Calculated properties

orthorhombic EuF3 was studied in revPBE (remark: it relaxed far from the starting structure), where its magnetic moment per atom equals 1.50 Bohr magnetons per atom. Within PBE+U, nickelphosphide (Ni3P) (remark: in its own antiferromagnetic order) is found to have a magnetic moment per atom of 0.00 Bohr magnetons per atom. SrIn2As2 in #194 was studied in vdW-DF2, where its unit-cell parameter a equals 4.437 Å and its c equals 18.749 Å. When SrIn2As2 (P63/mmc) is measured, a = 4.222, c = 18.11 Å (hexagonal EuIn2P2 type, single crystal, 200 K, single-crystal X-ray diffraction). CsCl-type YMg was studied in LAK, where its unit-cell parameter a equals 3.842 Å. Experiment gives it a = 3.81 Å (diffraction).